formula; symmetry; system; method; remark; calculated lowest direct bandgap [eV]; lab value
Li3Cl2I; I4/mmm; (100) face, d_slab = 3.9 Å; LAK; -; 3.884; -
rhombohedral Bi2Se3; R-3m; sheet, 2 layers; PBEsol+D3(BJ); -; 0.552; Bi2Se3 (tetradymite-type layered, R-3m): optical gap = 0.82 eV (few layers, film, 2 layers, optical absorption)
SiGeO4; Cmmm; (100) face, d_slab = 12.3 Å; HSE06@PBE; -; 4.451; -
BiSbS3; R3m; freestanding sheet, 2 layers thick; r2SCAN+rVV10; -; 0.784; -
InAlN2; I-42d; (110) surface, 8.3 Å film; PBEsol; -; 0.990; Al0.5In0.5N (alloy, wurtzite, P63mc): optical gap = 2.56 eV (film, sputtered on sapphire, degenerate n-type 10^20-10^21 cm-3, Burstein-Moss shifted)
YSc4N5; Immm; (010) face, d_slab = 6.9 Å; revTPSS; -; 0.193; -
HfZrO4; Pc; -; HSE06@PBE; -; 6.250; -
α-quartz GeO2; P3121; (0001) surface, 7.5 Å film; HSE06@PBE; -; 4.801; bulk GeO2 (hexagonal, quartz type, P3121): band gap = 6.6 eV
In2TeSe; R3m; freestanding sheet, 2 layers thick; LDA (VWN); -; 0.739; -
TiSiO4; Cmmm; -; PBEsol+U; -; 1.529; -
CdZn4S4Se; R3m; (11-20) face, d_slab = 7.9 Å; PBEsol; -; 2.197; -
BN; P-6m2; freestanding sheet, layer count 1; LDA; -; 4.638; BN (hexagonal layered, P63/mmc): smallest direct gap = 6.36 eV (film, 300 K, photocurrent excitation spectroscopy)
ZrO2; P42/nmc; (100) surface, 7.1 Å film; LDA; -; 3.518; ZrO2 (tetragonal, P42/nmc): smallest direct gap = 5.87 eV (film, nanostructure, 5 nm layers in Al2O3 nanolaminate, Al2O3 absorption subtracted, optical transmission and reflection)
Li2Zn2PAs; R3m; (11-20) face, d_slab = 8.3 Å; HSE06; -; 1.941; -
In2SeS; R3m; -; HSE06@PBE; -; 1.011; -
hexagonal GaP; -; (11-20) face, d_slab = 7.8 Å; MS2; -; 2.185; GaP (P63mc): band gap = 2.19 eV (nanostructure, film, 10 K, photoluminescence excitation)
Cd3S2Se; Imm2; -; HSE06@PBE; -; 1.681; -
SnPtS4; C2/m; -; PBE0@PBE; -; 2.649; -
CuPt-type InGaAs2; -; -; r2SCAN+D4; doubtful: the gap is so narrow that the bands may be crossed or inverted; 0.118; Ga0.5In0.5As (alloy, F-43m): band gap = 0.81 eV
rock-salt ScN; Fm-3m; (001) surface, 13.5 Å film; HSE06; doubtful: differences from other cells or methods may come from unequal k-meshes, smearings or other settings; 0.944; bulk ScN (rock-salt, Fm-3m): smallest direct gap = 2.1 eV
T2-MgAl2C2; P-3m1; (10-11) surface, 10.5 Å film; GLLB-SC; -; 3.331; -
3R-MoSe2; -; freestanding sheet, 4 layers thick; rev-vdW-DF2; -; 1.332; bulk MoSe2 (P63/mmc): smallest direct gap = 1.47 eV (single crystal, optical absorption)
monoclinic GaAlO3; -; -; PBE; -; 3.320; GaAlO3 (alloy, R-3c): band gap = 6.45 eV (film, XPS energy-loss onset)
PbO; P4/nmm; freestanding sheet, 3 layers thick; r2SCAN+rVV10; -; 2.525; bulk PbO (P4/nmm): smallest direct gap = 2.84 eV (300 K, optical absorption)